[PET-OMat-S (machine-learned potential)] CaZr₂Ir₂ [I4/mmm, tetragonal]: average volume per atom = 22.7 A^3/atom
[r2SCAN] Zr2S [P63/mmc], +1.5% uniaxial strain along [0001]: average volume per atom = 20.6 A^3/atom
[MS2] YZnGa [P6₃mc, hexagonal], at 12 GPa: average volume per atom = 17.5 A^3/atom
[rVV10] SnPbSeTe [Pmn2₁, orthorhombic]: average volume per atom = 32.5 A^3/atom
[PBEsol] Zr3TiAg4In4 [P-43m]: average volume per atom = 21.6 A^3/atom
[BEEF-vdW] GeSi₈C [R3m, rhombohedral]: average volume per atom = 18.7 A^3/atom
[r²SCAN+rVV10] ordered AlP₀.₅As₀.₃₇₅Sb₀.₁₂₅ [P3m1, trigonal]: average volume per atom = 22.3 A^3/atom
[PBEsol] barium disulfide [Immm, orthorhombic]: average volume per atom = 29.3 A^3/atom [measured: BaS2 (C2/c): volume 29.04 Å³/atom (diffraction)]
[PET-OMAD-S (machine-learned potential)] CuHg₂GaSeS₃ [P1, triclinic]: average volume per atom = 22.3 A^3/atom
[PBEsol] Ba₂OsO₆ [P-3m1, trigonal]: average volume per atom = 13.9 A^3/atom
[MACE-MPA-0 (machine-learned potential)] AgGaSe₂O₈ [C2/m, monoclinic]: average volume per atom = 15.1 A^3/atom
[r2SCAN] KRb₂InCl₆ [R-3, rhombohedral]: average volume per atom = 31.7 A^3/atom
[PBEsol] Sc₃Hf₂ZrRu₆ [Immm, orthorhombic]: average volume per atom = 16.2 A^3/atom
[PET-OMAD-S (machine-learned potential)] ZrZnAl₂ [P4/mmm, tetragonal]: average volume per atom = 16.5 A^3/atom
[PET-OMat-S (machine-learned potential)] V₂In [I4/mmm, tetragonal], +1.5% uniaxial strain along [001]: average volume per atom = 16.4 A^3/atom
[r2SCAN] HfNb2N [P4/nmm], +2% biaxial strain in the (001) plane: average volume per atom = 15.4 A^3/atom